Relaxed structures from a DFT study of Ce on W's site in WO3 (P21/c)

They can include metastable forms and reference structures, such as a clean host or a free molecule. Learned potentials proposed many of the starting structures, and made any amorphous part.

A periodic cell (CeO120W39, charge +2), relaxed in r2SCAN with forces of up to 0.12 eV/Å left:
160
Lattice="5.0934 -10.3897 7.7434 -10.3788 -5.1948 -7.7494 5.4774 -10.3897 -7.7316" pbc="T T T"
Ce -3.785 -14.374 -13.843
O -1.044 -16.53 -11.577
O -3.778 -14.748 -11.59
O -6.356 -11.231 -11.503
O -2.568 -12.816 -9.967
O 0.008 -18.385 -9.942
O -2.607 -17.967 -9.945
W -3.754 -14.183 -9.911
W 1.608 -14.228 -9.95
O -5.267 -13.169 -9.921
O 0.039 -13.202 -9.924
O -2.241 -20.539 -9.423
W -1.063 -16.78 -9.399
O 0.456 -15.784 -9.428
O -2.236 -15.399 -9.397
W -0.977 -11.677 -9.409
W -6.344 -11.572 -9.36
O -4.816 -10.59 -9.394
O -7.515 -10.187 -9.369
O -2.2 -10.246 -9.43
W -1.109 -21.911 -9.34
O -4.864 -15.775 -9.344
O 1.514 -19.117 -7.787
O 1.515 -13.965 -7.789
O -3.751 -13.926 -7.798
O -3.755 -8.769 -7.797
O -1.114 -17.235 -7.701
O 4.184 -12.093 -7.664
O -6.394 -12.015 -7.661
O -1.1 -12.038 -7.7
O -6.315 -6.943 -7.718
O -1.212 -22.29 -7.633
O -7.908 -5.545 -6.251
O 2.594 -20.943 -6.06
W 1.439 -19.498 -6.081
O -2.669 -15.772 -6.075
O -0.112 -15.391 -6.114
W -3.84 -14.392 -6.101
W 1.394 -14.404 -6.093
O -2.569 -10.503 -6.06
O 2.915 -10.397 -6.148
O 0.151 -10.242 -6.073
O 4.339 -10.019 -6.146
W -3.84 -9.146 -6.083
O -0.104 -20.457 -6.041
O 2.604 -15.775 -6.038
O 5.221 -15.344 -6.022
O -5.32 -10.205 -6.044
W 1.365 -8.91 -6.037
O 3.081 -23.551 -5.583
O -4.875 -12.787 -5.561
O 0.368 -12.81 -5.572
O -4.887 -7.572 -5.593
O 0.316 -7.517 -5.595
O 0.336 -22.953 -5.495
W -1.226 -22.012 -5.466
O -2.315 -18.36 -5.546
O 2.993 -18.358 -5.538
O 0.399 -17.928 -5.524
W -1.172 -16.976 -5.525
W 4.134 -16.941 -5.51
O -2.309 -13.155 -5.532
O 2.946 -13.235 -5.493
O 5.743 -12.696 -5.548
W 4.128 -11.92 -5.472
W -6.393 -11.803 -5.493
W -1.157 -11.771 -5.546
O -7.547 -8.056 -5.495
O -2.324 -7.948 -5.519
O 2.944 -7.875 -5.463
W -6.481 -6.589 -5.543
W -1.345 -6.437 -5.546
O -3.91 -14.683 -3.965
O 1.46 -19.848 -3.914
O 1.366 -14.64 -3.926
O 6.652 -14.594 -3.894
O -3.886 -9.422 -3.927
O 1.446 -9.387 -3.932
O -3.88 -4.21 -3.93
O 4.083 -21.713 -3.823
O -1.221 -16.545 -3.821
O 4.091 -16.546 -3.801
O -6.39 -11.459 -3.758
O 4.081 -11.412 -3.794
O -1.153 -11.325 -3.848
O -1.244 -6.11 -3.828
O -2.725 -12.832 -2.351
W -3.675 -14.35 -2.256
W 1.498 -19.49 -2.202
W 6.684 -19.386 -2.177
O -0.126 -18.445 -2.221
O -2.769 -17.98 -2.175
O 2.556 -18.026 -2.196
O 7.911 -18.022 -2.186
W 1.341 -14.192 -2.226
W 6.602 -14.143 -2.194
O -0.184 -13.199 -2.192
O 5.071 -13.178 -2.167
O 2.494 -12.804 -2.206
W -3.946 -8.994 -2.228
W 1.38 -8.981 -2.22
O -0.165 -7.991 -2.205
O -2.765 -7.615 -2.193
O 2.522 -7.581 -2.182
W 1.355 -3.807 -2.196
O -0.173 -2.821 -2.172
O -2.758 -2.419 -2.197
O 5.182 -18.357 -2.141
W -1.113 -16.986 -1.679
O -4.984 -15.835 -1.666
O 0.264 -15.811 -1.675
O 2.852 -15.409 -1.692
O -5.382 -13.323 -1.72
W -1.238 -11.574 -1.695
O -5.027 -10.583 -1.651
O 0.266 -10.567 -1.694
O -2.443 -10.227 -1.719
O 2.845 -10.195 -1.686
W -1.233 -6.431 -1.656
O 0.27 -5.405 -1.68
O -2.416 -5.023 -1.688
O 5.559 -20.968 -1.646
O 8.157 -20.615 -1.612
W 4.043 -16.772 -1.645
O 5.552 -15.762 -1.642
O -2.364 -15.416 -1.636
W 4.011 -11.588 -1.622
O -4.52 -13.524 -0.544
O 1.299 -13.924 -0.057
O 6.644 -19.032 -0.02
O 6.567 -13.894 -0.046
O -1.324 -11.989 0.012
O 1.341 -8.725 -0.047
O 1.351 -3.584 -0.008
O 3.944 -17.187 0.062
O 3.917 -12.027 0.072
O -1.297 -6.816 0.052
O 5.017 -10.171 1.637
O 2.373 -15.721 1.703
O 7.664 -15.688 1.7
O -0.264 -15.342 1.674
O 4.992 -15.332 1.677
W 6.474 -14.298 1.662
W 1.145 -14.232 1.659
O 2.414 -10.551 1.711
O -0.264 -10.117 1.657
W 1.259 -9.131 1.657
O 2.441 -5.417 1.746
W 1.311 -4.015 1.692
O 2.79 -13.173 2.218
O 0.219 -12.675 2.156
O 5.467 -12.718 2.209
W -1.398 -11.681 2.192
W 3.893 -11.748 2.238
O 2.814 -7.984 2.226
O 0.202 -7.544 2.19
O 6.5 -14.594 3.841
O 3.876 -11.328 3.942
O 1.229 -9.402 3.851
W 3.868 -11.61 6.117

A periodic cell (CeO48W15, charge +1, atomic moments summing to 0.8 μB), relaxed in r2SCAN with forces of up to 0.25 eV/Å left:
64
Lattice="0 -10.3897 0 10.5708 0 0.0118 5.0934 -5.1948 7.7434" pbc="T T T"
O 9.128 -1.768 0.024
O 4.06 -6.81 0.088
O 2.478 -10.789 1.478
O 7.685 -5.353 1.509
O 10.047 -10.28 1.609
Ce 1.242 -9.129 1.645
O 5.031 -4.922 1.591
W 6.538 -3.887 1.555
O 4.977 -10.159 1.739
W 6.524 -9.232 1.685
O 2.416 -5.439 1.734
O 10.277 -4.951 1.692
W 1.264 -4.036 1.677
O 7.601 -10.671 1.774
O 5.493 -2.371 2.145
W 3.869 -11.8 2.209
O 8.076 -8.012 2.162
O 5.569 -7.522 2.199
W 9.096 -6.525 2.203
O 2.826 -2.891 2.243
O 8.052 -2.851 2.228
O 10.755 -2.404 2.223
W 9.23 -11.809 2.293
O 2.97 -7.964 2.341
O 10.709 -7.396 2.255
W 4.048 -6.534 2.272
O 6.486 -4.428 3.731
O 3.823 -11.366 3.922
O 11.773 -9.652 3.916
O 6.515 -9.415 3.857
O 8.989 -6.093 3.909
O 11.773 -4.231 3.876
O 9.132 -11.456 4.041
O 4.039 -6.062 3.981
O 4.942 -13.286 5.423
O 10.216 -7.998 5.441
O 12.896 -7.601 5.367
W 6.254 -4.124 5.421
W 11.717 -9 5.542
O 10.163 -13.2 5.598
O 12.882 -12.806 5.583
W 6.46 -9.038 5.566
O 4.931 -8.029 5.591
O 7.605 -7.622 5.576
W 11.73 -3.817 5.578
O 7.491 -12.873 5.955
W 14.404 -11.585 6.05
O 5.404 -10.659 6.019
W 9.098 -6.413 6.045
O 10.605 -5.404 6.011
W 9.285 -11.546 6.147
O 8.009 -10.253 6.064
O 13.308 -10.164 6.115
W 14.284 -6.537 6.085
O 13.232 -5.058 6.08
O 7.908 -4.973 6.103
O 10.772 -10.574 6.246
O 5.349 -5.474 6.226
O 6.897 -13.227 7.096
O 11.721 -8.598 7.599
O 11.676 -14.039 7.699
O 14.419 -12.081 7.737
O 6.438 -8.819 7.706
O 9.13 -6.888 7.72

A periodic cell (CeO48W15, charge +2), relaxed in HSE06 with forces of up to 0.18 eV/Å left:
64
Lattice="0 -10.3897 0 10.5708 0 0.0118 5.0934 -5.1948 7.7434" pbc="T T T"
O 4.123 -1.661 0.004
O 4.039 -6.817 0.082
O 9.346 -6.723 0.068
O 1.242 -6.608 1.156
O 2.465 -10.903 1.492
O 10.084 -10.207 1.616
O 7.587 -5.418 1.635
O 4.993 -4.928 1.627
W 6.473 -3.835 1.577
Ce 1.305 -9.209 1.668
W 6.484 -9.245 1.677
O 2.14 -5.714 1.749
W 11.646 -3.829 1.711
O 7.592 -10.695 1.765
O 4.985 -10.182 1.8
O 10.167 -4.814 1.789
O 8.196 -8.05 2.062
W 8.971 -6.452 2.145
O 2.891 -3.058 2.103
O 8.101 -2.872 2.069
O 5.533 -2.34 2.105
O 10.808 -2.281 2.11
W 9.124 -11.714 2.192
O 3.105 -8.076 2.245
O 5.676 -7.523 2.184
O 10.962 -7.122 2.175
W 4.128 -6.617 2.217
W 3.831 -1.508 2.174
O 6.487 -4.239 3.714
O 11.75 -9.53 3.842
O 6.581 -9.375 3.818
O 11.814 -4.155 3.808
O 3.77 -11.556 3.879
O 9.137 -11.492 3.909
O 8.987 -6.206 3.87
O 4.037 -6.138 3.892
W 6.454 -3.894 5.401
W 6.563 -9.139 5.539
W 11.732 -8.989 5.518
O 10.269 -7.944 5.484
O 12.983 -7.715 5.473
W 11.839 -3.937 5.541
O 10.293 -13.182 5.626
O 5.028 -7.976 5.597
O 7.68 -7.722 5.641
O 5.026 -13.223 5.682
O 7.649 -12.986 5.691
O 12.971 -12.925 5.669
O 5.267 -10.575 5.902
O 10.529 -5.357 5.922
O 13.169 -5.18 5.949
O 7.875 -10.391 5.996
O 13.161 -10.312 6.047
W 9.227 -11.732 6.102
W 14.38 -11.619 6.083
O 10.554 -10.544 6.053
W 14.515 -6.532 6.066
W 9.096 -6.434 6.074
O 5.317 -5.319 6.165
O 7.814 -5.113 6.165
O 11.674 -8.741 7.613
O 11.659 -14.136 7.712
O 6.378 -8.91 7.721
O 14.324 -6.869 7.747

A periodic cell (CeO48W15, charge +1, net moment 1 μB), relaxed in HSE06 with forces of up to 0.52 eV/Å left:
64
Lattice="0 -10.3897 0 10.5708 0 0.0118 5.0934 -5.1948 7.7434" pbc="T T T"
O 4.129 -1.611 0.031
O 9.201 -1.573 0.034
O 3.749 -6.883 0.066
O 9.431 -6.736 0.105
O 10.344 -9.257 0.265
O 2.677 -10.637 1.527
O 7.682 -5.349 1.614
O 4.97 -5.077 1.57
W 6.6 -9.02 1.715
W 6.423 -4.086 1.693
W 1.291 -3.843 1.707
O 8.111 -10.414 1.802
O 5.324 -10.329 1.813
O 2.361 -5.377 1.827
O 10.297 -4.834 1.839
O 5.421 -7.636 2.004
O 10.798 -2.075 1.977
Ce 11.72 -9.443 2.142
O 2.794 -2.78 2.142
W 4.014 -11.734 2.229
O 8.068 -7.854 2.152
W 3.783 -6.598 2.183
O 2.807 -8.052 2.308
W 9.264 -6.444 2.272
O 8.011 -2.896 2.287
O 5.443 -2.509 2.251
W 9.049 -1.515 2.251
O 10.717 -7.465 2.391
O 6.459 -4.352 3.747
O 6.583 -9.295 3.823
O 11.756 -3.999 3.843
O 9.253 -11.504 3.948
O 3.823 -11.351 3.914
O 3.953 -6.257 3.877
O 9.023 -6.072 3.958
O 11.689 -9.797 4.21
W 6.393 -3.829 5.423
O 4.934 -13.192 5.471
O 7.596 -12.912 5.524
W 6.574 -9.082 5.551
O 10.216 -7.949 5.553
O 12.9 -7.683 5.554
W 11.863 -3.87 5.576
O 12.949 -12.822 5.69
O 4.951 -8.039 5.65
O 7.633 -7.626 5.663
O 10.275 -13.172 5.758
W 11.667 -8.953 5.797
O 7.904 -10.311 5.94
O 13.203 -5.12 5.879
O 5.333 -10.571 5.957
O 5.318 -5.429 5.957
O 10.574 -5.326 5.981
W 9.183 -11.729 6.129
W 14.404 -11.558 6.147
W 14.492 -6.543 6.054
W 9.079 -6.334 6.111
O 13.22 -10.241 6.247
O 7.844 -5.024 6.184
O 10.503 -10.557 6.336
O 6.052 -14.039 7.641
O 11.813 -14.106 7.73
O 6.447 -8.87 7.725
O 11.657 -8.681 7.748

A periodic cell (CeO48W15), relaxed in HSE06 with forces of up to 0.13 eV/Å left:
64
Lattice="0 -10.3897 0 10.5708 0 0.0118 5.0934 -5.1948 7.7434" pbc="T T T"
O 4.112 -1.657 0.031
O 9.238 -6.678 0.102
O 2.547 -10.729 1.592
O 10.096 -10.241 1.555
Ce 1.208 -9.085 1.567
O 5.035 -4.922 1.59
W 6.516 -3.86 1.589
W 6.536 -9.216 1.694
O 2.42 -5.395 1.738
O 7.685 -5.269 1.651
W 1.258 -4.02 1.685
O 7.652 -10.594 1.793
O 5.024 -10.173 1.831
O 10.29 -4.931 1.805
O 5.529 -7.518 2.11
W 9.273 -11.781 2.214
O 2.932 -7.925 2.225
O 8.028 -7.941 2.161
W 4.031 -6.522 2.212
O 2.829 -2.865 2.196
O 8.055 -2.759 2.163
O 5.487 -2.353 2.155
O 10.79 -2.384 2.158
W 3.874 -11.793 2.264
O 10.642 -7.381 2.336
W 9.087 -6.496 2.284
O 6.444 -4.259 3.781
O 9.272 -11.377 3.916
O 11.785 -9.531 3.89
O 6.524 -9.315 3.861
O 4.016 -6.112 3.913
O 11.828 -4.158 3.879
O 3.874 -11.507 4.009
O 8.936 -6.098 3.987
O 7.73 -12.89 5.373
W 11.768 -8.966 5.525
O 10.2 -7.981 5.474
O 12.914 -7.61 5.451
W 6.688 -3.93 5.465
O 10.303 -13.153 5.62
W 6.454 -9.014 5.57
O 4.931 -8.009 5.58
W 11.786 -3.822 5.584
O 12.993 -12.842 5.667
O 7.608 -7.62 5.689
O 5.039 -13.282 5.989
O 5.319 -10.584 6.011
O 7.914 -10.286 5.973
O 10.592 -5.381 5.986
O 13.225 -5.074 6.02
W 9.18 -11.584 6.05
W 14.355 -11.53 6.143
O 10.619 -10.526 6.116
O 13.214 -10.166 6.111
W 9.194 -6.504 6.084
W 14.472 -6.41 6.065
O 5.38 -5.395 6.084
O 7.938 -5.029 6.203
O 5.896 -13.438 7.14
O 11.685 -8.65 7.629
O 11.682 -14.093 7.708
O 9.03 -11.996 7.737
O 6.398 -8.869 7.71
O 14.319 -6.859 7.736

A periodic cell (CeO48W15, charge -1, net moment 1 μB), relaxed in HSE06 with forces of up to 0.16 eV/Å left:
64
Lattice="0 -10.3897 0 10.5708 0 0.0118 5.0934 -5.1948 7.7434" pbc="T T T"
O 3.881 -6.837 0.017
O 4.074 -1.651 0.01
O 9.316 -6.809 0.066
O 2.524 -10.766 1.521
O 10.032 -10.248 1.54
O 7.703 -5.302 1.61
O 5.043 -4.939 1.592
W 6.519 -3.888 1.641
W 6.527 -9.229 1.681
O 10.292 -4.945 1.746
W 1.262 -4.033 1.675
O 7.615 -10.628 1.813
O 5.005 -10.169 1.776
Ce 1.2 -9.149 1.789
O 2.42 -5.422 1.758
O 5.544 -7.517 2.084
O 10.784 -2.396 2.131
W 3.859 -11.797 2.228
W 9.266 -11.787 2.218
O 8.049 -7.976 2.152
W 4.02 -6.55 2.225
O 2.823 -2.885 2.203
O 8.057 -2.78 2.188
O 5.476 -2.362 2.153
O 2.98 -7.974 2.344
W 9.093 -6.519 2.254
O 10.674 -7.357 2.36
O 6.487 -9.327 3.838
O 6.465 -4.271 3.753
O 3.803 -11.403 3.936
O 9.299 -11.379 3.919
O 4.043 -6.104 3.918
O 8.936 -6.106 3.948
O 11.778 -4.169 3.853
O 11.761 -9.643 4.011
O 7.719 -12.867 5.33
W 6.51 -3.788 5.448
O 10.23 -7.95 5.51
O 12.94 -7.659 5.473
O 4.981 -13.176 5.551
O 10.275 -13.163 5.638
O 12.945 -12.857 5.629
W 6.461 -9.028 5.552
W 11.735 -8.968 5.625
O 4.958 -7.985 5.598
O 7.627 -7.653 5.637
W 11.768 -3.833 5.564
O 5.308 -10.566 6.006
O 7.894 -10.303 5.959
O 10.569 -5.365 5.981
O 13.19 -5.1 5.99
W 9.152 -11.621 6.073
W 14.399 -11.601 6.112
W 9.104 -6.406 6.079
W 14.46 -6.414 6.07
O 5.322 -5.344 6.104
O 7.88 -5.032 6.134
O 10.567 -10.535 6.195
O 13.205 -10.26 6.155
O 6.406 -13.604 7.408
O 11.706 -14.104 7.698
O 6.439 -8.876 7.704
O 11.707 -8.662 7.668
O 14.291 -6.868 7.739

A periodic cell (CeO48W15, charge -2), relaxed in HSE06 with forces of up to 0.17 eV/Å left:
64
Lattice="0 -10.3897 0 10.5708 0 0.0118 5.0934 -5.1948 7.7434" pbc="T T T"
O 3.897 -6.825 0.036
O 9.322 -6.835 0.031
O 4.077 -1.675 0.009
O 2.497 -10.812 1.495
O 10.035 -10.254 1.552
Ce 1.237 -9.092 1.616
O 7.715 -5.307 1.636
O 5.051 -4.939 1.641
W 6.522 -9.227 1.683
O 10.296 -4.942 1.728
W 1.265 -4.032 1.682
W 6.533 -3.877 1.69
O 7.609 -10.628 1.816
O 4.995 -10.16 1.754
O 2.418 -5.431 1.762
O 8.06 -7.991 2.149
O 5.557 -7.516 2.103
O 10.793 -2.401 2.149
W 3.839 -11.793 2.214
W 9.285 -11.769 2.229
W 4.029 -6.544 2.245
W 9.102 -6.529 2.246
O 2.828 -2.907 2.229
O 8.068 -2.767 2.203
O 5.469 -2.352 2.167
O 10.689 -7.34 2.33
O 3.002 -7.973 2.375
O 6.48 -9.341 3.841
O 6.493 -4.235 3.811
O 9.3 -11.365 3.933
O 3.763 -11.338 3.904
O 4.035 -6.099 3.937
O 8.973 -6.134 3.943
O 11.764 -4.189 3.857
O 11.761 -9.58 3.965
O 4.907 -13.133 5.399
O 7.695 -12.817 5.379
O 10.237 -7.969 5.519
O 12.942 -7.659 5.496
W 6.454 -3.725 5.54
O 10.249 -13.179 5.64
O 12.908 -12.85 5.615
W 6.459 -9.025 5.554
W 11.739 -8.991 5.598
O 4.964 -7.983 5.607
O 7.633 -7.667 5.621
W 11.748 -3.837 5.567
O 5.314 -10.569 6.007
O 7.905 -10.285 5.985
O 10.594 -5.38 5.994
O 13.191 -5.086 6.008
W 9.14 -11.623 6.085
W 14.407 -11.618 6.079
O 13.201 -10.269 6.13
W 9.107 -6.407 6.077
W 14.44 -6.416 6.081
O 5.303 -5.347 6.106
O 7.909 -5.069 6.082
O 10.578 -10.551 6.176
O 6.416 -13.726 7.398
O 11.706 -14.089 7.702
O 6.449 -8.866 7.71
O 11.709 -8.693 7.708
O 14.291 -6.878 7.752

A periodic cell (CeO48W15, charge -1, net moment 1 μB), relaxed in HSE06 with forces of up to 0.15 eV/Å left:
64
Lattice="0 -10.3897 0 10.5708 0 0.0118 5.0934 -5.1948 7.7434" pbc="T T T"
O 3.911 -6.827 0.013
O 4.072 -1.667 0.016
O 9.265 -6.776 0.075
O 2.522 -10.765 1.543
O 10.061 -10.257 1.545
O 7.693 -5.291 1.64
O 5.04 -4.935 1.598
W 6.516 -3.87 1.626
W 6.529 -9.23 1.685
Ce 1.205 -9.099 1.655
W 1.26 -4.037 1.679
O 7.63 -10.621 1.811
O 5.009 -10.172 1.777
O 2.42 -5.422 1.755
O 10.29 -4.947 1.752
O 5.544 -7.522 2.095
O 5.481 -2.355 2.144
O 10.792 -2.403 2.144
W 3.851 -11.797 2.235
W 9.276 -11.787 2.217
O 8.04 -7.971 2.171
W 4.03 -6.541 2.224
O 2.827 -2.89 2.212
O 8.059 -2.774 2.179
O 2.97 -7.96 2.307
W 9.082 -6.513 2.266
O 10.656 -7.362 2.358
O 6.489 -9.343 3.846
O 6.449 -4.244 3.776
O 3.82 -11.421 3.949
O 9.299 -11.38 3.917
O 11.758 -9.578 3.944
O 4.038 -6.114 3.921
O 11.786 -4.186 3.862
O 8.936 -6.098 3.964
O 7.746 -12.884 5.344
O 10.223 -7.952 5.496
O 12.936 -7.65 5.468
W 6.555 -3.813 5.479
O 4.973 -13.193 5.58
O 10.289 -13.166 5.639
O 12.949 -12.858 5.629
W 6.467 -9.044 5.56
W 11.735 -8.966 5.572
O 4.956 -8.002 5.6
O 7.625 -7.658 5.642
W 11.784 -3.848 5.572
O 5.309 -10.575 6.023
O 7.9 -10.314 5.961
O 10.571 -5.371 5.997
O 13.2 -5.102 6
W 9.173 -11.627 6.066
W 14.384 -11.59 6.119
O 13.203 -10.243 6.116
W 9.116 -6.427 6.085
W 14.471 -6.43 6.072
O 5.337 -5.372 6.103
O 10.585 -10.532 6.156
O 7.887 -5.043 6.162
O 6.239 -13.541 7.335
O 11.711 -14.1 7.704
O 6.439 -8.876 7.708
O 11.702 -8.673 7.656
O 14.301 -6.877 7.743

A periodic cell (CeO48W15, charge +2), relaxed in DD-RSH-CAM with forces of up to 0.25 eV/Å left:
64
Lattice="0 -10.3897 0 10.5708 0 0.0118 5.0934 -5.1948 7.7434" pbc="T T T"
O 4.027 -6.75 0.074
O 9.352 -6.658 0.058
O 1.243 -6.609 1.174
O 2.503 -10.855 1.533
W 6.477 -3.844 1.577
O 10.099 -10.241 1.662
W 6.484 -9.253 1.686
Ce 1.298 -9.206 1.713
O 7.607 -5.396 1.688
O 5.022 -4.945 1.659
W 11.634 -3.842 1.709
O 7.611 -10.672 1.831
O 5.016 -10.198 1.84
O 2.118 -5.719 1.792
O 10.179 -4.83 1.833
O 8.191 -8.026 2.004
O 8.077 -2.849 2.015
O 5.506 -2.365 2.042
O 5.664 -7.537 2.132
O 10.95 -7.127 2.14
W 8.974 -6.452 2.146
O 2.859 -3.027 2.051
O 10.781 -2.306 2.055
W 9.123 -11.717 2.197
O 3.105 -8.054 2.188
W 4.139 -6.62 2.204
W 3.828 -1.518 2.17
O 6.48 -4.163 3.716
O 6.576 -9.303 3.83
O 11.808 -4.085 3.818
O 3.775 -11.621 3.869
O 9.142 -11.568 3.905
O 11.746 -9.468 3.854
O 8.991 -6.279 3.864
O 4.043 -6.199 3.878
W 6.459 -3.882 5.4
W 6.57 -9.139 5.545
W 11.739 -8.988 5.543
O 10.325 -7.9 5.532
O 13.025 -7.769 5.526
W 11.848 -3.937 5.544
O 5.075 -7.928 5.649
O 5.081 -13.174 5.723
O 10.345 -13.138 5.687
O 7.696 -13.041 5.731
O 13.02 -12.984 5.722
O 7.728 -7.781 5.698
O 5.209 -10.526 5.853
O 7.822 -10.45 5.942
O 10.476 -5.308 5.88
O 13.123 -5.23 5.891
O 10.495 -10.502 6.013
O 13.113 -10.374 6.002
W 9.226 -11.728 6.099
W 14.379 -11.62 6.078
W 14.521 -6.522 6.061
W 9.092 -6.428 6.061
O 5.27 -5.27 6.122
O 7.765 -5.166 6.103
O 11.682 -8.812 7.617
O 11.668 -14.213 7.723
O 6.369 -8.985 7.73
O 9.213 -6.785 7.734
O 14.318 -6.802 7.736

A periodic cell (CeO48W15, charge +1, net moment 1 μB), relaxed in DD-RSH-CAM with forces of up to 0.17 eV/Å left:
64
Lattice="0 -10.3897 0 10.5708 0 0.0118 5.0934 -5.1948 7.7434" pbc="T T T"
O 6.726 -9 0.007
O 1.337 -3.724 0.009
O 4.144 -1.55 0.028
O 9.199 -1.52 0.019
O 3.753 -6.825 0.063
O 9.444 -6.685 0.095
O 10.385 -9.263 0.26
O 2.762 -10.571 1.57
O 7.712 -5.305 1.642
O 5.012 -5.12 1.602
W 6.601 -9.03 1.723
W 6.423 -4.077 1.686
W 1.292 -3.845 1.723
O 5.398 -10.377 1.885
O 8.192 -10.371 1.863
O 2.398 -5.324 1.878
O 10.32 -4.839 1.899
O 5.383 -7.693 1.962
O 10.775 -2.059 1.962
Ce 11.733 -9.401 2.123
O 8.034 -7.818 2.101
O 2.761 -2.731 2.109
W 4.007 -11.731 2.233
O 2.748 -7.986 2.222
W 3.796 -6.588 2.17
O 7.972 -2.849 2.21
O 5.41 -2.547 2.195
W 9.047 -11.9 2.266
W 9.243 -6.436 2.277
O 10.673 -7.468 2.366
O 6.47 -4.295 3.743
O 6.593 -9.225 3.844
O 3.823 -11.41 3.914
O 3.965 -6.331 3.861
O 11.753 -3.928 3.862
O 9.229 -11.598 3.972
O 8.994 -6.125 3.956
O 11.631 -9.736 4.175
W 6.396 -3.829 5.421
O 4.984 -13.148 5.498
O 7.635 -12.97 5.575
W 6.593 -9.099 5.565
O 10.269 -7.897 5.585
O 12.945 -7.75 5.578
W 11.878 -3.89 5.586
O 4.998 -7.997 5.707
O 7.682 -7.687 5.731
O 10.323 -13.139 5.829
O 12.999 -12.895 5.752
W 11.665 -8.959 5.789
O 13.139 -5.187 5.823
O 5.275 -10.521 5.924
O 7.848 -10.369 5.908
O 5.251 -5.379 5.913
O 10.513 -5.278 5.938
W 9.19 -11.749 6.127
W 14.403 -11.562 6.147
W 14.497 -6.557 6.054
W 9.072 -6.332 6.114
O 7.788 -5.084 6.147
O 13.159 -10.31 6.188
O 10.445 -10.519 6.281
O 6.077 -14.09 7.623
O 11.648 -8.747 7.732

A periodic cell (CeO48W15), relaxed in DD-RSH-CAM with forces of up to 0.14 eV/Å left:
64
Lattice="0 -10.3897 0 10.5708 0 0.0118 5.0934 -5.1948 7.7434" pbc="T T T"
O 4.121 -1.599 0.021
O 9.259 -6.626 0.087
O 2.6 -10.669 1.642
O 10.123 -10.274 1.6
Ce 1.198 -9.07 1.564
O 5.079 -4.95 1.619
W 6.523 -3.856 1.584
W 6.541 -9.223 1.701
O 7.724 -5.231 1.683
W 1.259 -4.024 1.69
O 2.457 -5.347 1.8
O 7.684 -10.556 1.858
O 5.067 -10.207 1.876
O 10.326 -4.96 1.853
O 7.998 -7.901 2.11
O 5.499 -7.551 2.074
O 2.792 -2.817 2.143
O 8.025 -2.723 2.116
O 5.459 -2.383 2.104
O 10.755 -2.414 2.113
W 9.273 -11.783 2.214
O 2.906 -7.872 2.161
W 4.04 -6.52 2.208
W 3.873 -11.793 2.261
O 10.601 -7.406 2.312
W 9.076 -6.494 2.283
O 6.453 -4.21 3.781
O 9.279 -11.451 3.917
O 11.768 -9.468 3.883
O 6.517 -9.247 3.872
O 4.031 -6.175 3.907
O 11.819 -4.084 3.894
O 3.877 -11.577 4.002
O 8.92 -6.153 3.982
O 7.766 -12.942 5.428
W 11.77 -8.974 5.525
O 10.247 -7.942 5.511
O 12.953 -7.666 5.486
W 6.682 -3.936 5.462
W 6.459 -9.015 5.575
O 4.973 -7.973 5.638
W 11.788 -3.822 5.595
O 10.345 -13.118 5.677
O 13.033 -12.893 5.723
O 7.649 -7.675 5.739
O 7.869 -10.336 5.927
O 10.541 -5.34 5.944
O 5.096 -13.238 6.013
W 9.172 -11.583 6.047
O 5.271 -10.551 5.96
O 5.325 -5.345 6.047
O 13.175 -5.129 5.966
W 14.352 -11.535 6.136
O 10.569 -10.486 6.069
O 13.163 -10.227 6.063
W 9.196 -6.504 6.081
W 14.464 -6.408 6.059
O 7.882 -5.09 6.164
O 5.904 -13.461 7.155
O 11.692 -8.705 7.628
O 11.683 -14.165 7.72
O 9.035 -11.929 7.732
O 6.393 -8.943 7.72
O 14.313 -6.798 7.725

A periodic cell (CeO48W15, charge -2), relaxed in DD-RSH-CAM with forces of up to 0.16 eV/Å left:
64
Lattice="0 -10.3897 0 10.5708 0 0.0118 5.0934 -5.1948 7.7434" pbc="T T T"
O 3.895 -6.766 0.027
O 9.334 -6.778 0.022
O 2.548 -10.758 1.537
O 10.056 -10.272 1.603
Ce 1.231 -9.08 1.607
W 6.526 -9.232 1.691
O 7.745 -5.271 1.673
O 5.08 -4.963 1.67
W 1.266 -4.034 1.689
W 6.533 -3.874 1.69
O 5.032 -10.188 1.804
O 2.444 -5.395 1.817
O 10.324 -4.962 1.778
O 7.634 -10.593 1.882
O 8.033 -7.953 2.099
O 5.527 -7.544 2.065
O 5.445 -2.376 2.126
O 10.764 -2.421 2.107
W 3.839 -11.791 2.21
W 9.282 -11.773 2.229
W 4.034 -6.541 2.238
W 9.09 -6.523 2.244
O 2.799 -2.867 2.181
O 8.038 -2.734 2.158
O 2.976 -7.931 2.317
O 10.649 -7.36 2.297
O 6.489 -4.193 3.811
O 3.76 -11.396 3.898
O 9.309 -11.432 3.929
O 6.475 -9.274 3.854
O 4.05 -6.163 3.93
O 8.962 -6.193 3.939
O 11.759 -4.12 3.868
O 11.746 -9.521 3.967
O 4.957 -13.092 5.425
O 7.742 -12.868 5.402
O 12.985 -7.714 5.534
W 6.462 -3.725 5.538
W 6.464 -9.028 5.563
W 11.74 -8.994 5.601
O 10.285 -7.928 5.556
W 11.753 -3.841 5.576
O 10.3 -13.139 5.696
O 12.957 -12.908 5.671
O 5.012 -7.945 5.661
O 7.678 -7.722 5.675
O 7.859 -10.338 5.939
O 5.264 -10.528 5.967
O 10.543 -5.338 5.952
O 7.862 -5.121 6.036
O 13.143 -5.145 5.954
W 9.135 -11.626 6.08
W 14.403 -11.618 6.075
O 10.528 -10.511 6.134
O 13.155 -10.323 6.086
W 9.1 -6.406 6.072
W 14.438 -6.417 6.077
O 5.25 -5.304 6.07
O 6.441 -13.78 7.388
O 11.708 -14.164 7.714
O 6.444 -8.932 7.723
O 11.706 -8.747 7.714
O 9.174 -6.809 7.745
O 14.288 -6.816 7.745
